Q: What does PET-OMAD-S (machine-learned potential) give for Mg₂Si (#225) (under biaxial strain of -0.5% in the (110) plane)?
A: The volume per atom is 21 Å3/atom.
Experimentally, unstrained Mg2Si (Fm-3m) has a volume of 21.34 Å³/atom (diffraction).

Q: What does PBEsol+D3 give for GaBP2 (P3m1) (+3% biaxial strain in the (0001) plane)?
A: The volume per atom is 16 Å3/atom.